{"formula": "Bi2Ca8N2SeTe", "sg": "Amm2", "xc": "DFT (PBEsol)", "remark": "without LO-TO splitting", "ω_max(Γ) [cm⁻¹]": 457}
{"formula": "Ti2TaPd3Ge3", "sg": "Amm2", "xc": "r2SCAN+SOC", "formation energy from the elements [eV per atom]": -0.60}
{"formula": "BeMgSe2", "sg": "Pmc21", "xc": "DFT (PBEsol)", "frequency of the highest optical mode at Γ in the computed cell [cm⁻¹]": 518.4, "enthalpy of mixing ΔH_mix from the P63mc end members MgSe and BeSe [meV/atom]": 51.44}
{"formula": "H6IrK2Rb", "sg": "Fm-3m", "xc": "DFT (PBEsol)", "average ε∞": 3.470, "polarization-averaged long-wavelength refractive index": 1.863, "signed birefringence (nε − nω)": 0.000}
{"formula": "Cd4O5Sr", "sg": "I4/m", "xc": "DFT (PBEsol)", "formation energy from the elements [eV per atom]": -1.42}
{"formula": "fluorite CaF2", "case": "strained +3.38% in shear between [110] and [001]", "xc": "SCAN", "calculated lowest direct band-gap energy E_dir [eV]": 8.157, "measured": "unstrained CaF2 (Fm-3m): smallest direct gap = 12.1 eV (far-UV reflectance)"}
{"formula": "Al6PSb5", "sg": "Pmm2", "xc": "HSE06 hybrid DFT", "calculated lowest direct band-gap energy E_dir [eV]": 1.300}
{"formula": "AgCu2Zn", "sg": "P4mm", "xc": "HISS", "calculated energy band gap [eV]": 0.00}
{"formula": "BiNaTe2Zr2", "sg": "R-3m", "case": "under 1.5 GPa", "xc": "DFT (PBEsol)", "min. optical phonon freq. at Γ (imag. as negative) [cm⁻¹]": 75.59}
{"formula": "N2NbY", "sg": "P63/mmc", "case": "+1.5% (0001) biaxial strain", "xc": "HISS", "remark": "without LO-TO splitting", "ω_max(Γ) [cm⁻¹]": 709}
{"formula": "Al5P4Sb", "sg": "Cm", "xc": "MACE-MPA-0 (machine-learned potential)", "remark": "without LO-TO splitting", "ω_max(Γ) [cm⁻¹]": 421}
{"formula": "ZrGaSi", "sg": "P-6m2", "xc": "DFT-LDA", "DOS near EF (about ±0.2 eV) [states/eV per atom]": 0.600, "average vF [10⁵ m/s]": 5.931}
{"formula": "AsCuNa2", "sg": "Cmcm", "xc": "r2SCAN+D3(BJ)", "volume [A^3/atom]": 20.0}
{"formula": "Cu3Ti", "sg": "Fm-3m", "xc": "PET-OMat-S (machine-learned potential)", "remark": "without LO-TO splitting", "ω_max(Γ) [cm⁻¹]": 264}
{"formula": "Au2CuSiTe4", "sg": "I-4", "xc": "PET-OMat-S (machine-learned potential)", "shear modulus (VRH average) [GPa]": 16.40, "VRH Young's modulus [GPa]": 44.67, "C11 [GPa]": 67.82, "C12 [GPa]": 48.48, "C13 [GPa]": 46.43, "C33 [GPa]": 65.62}
{"formula": "HfZr2S3Se3", "sg": "P3m1", "xc": "rev-vdW-DF2", "remark": "doubtful: it includes the strain energy of another functional's geometry", "formation energy from the elements [eV per atom]": -1.54}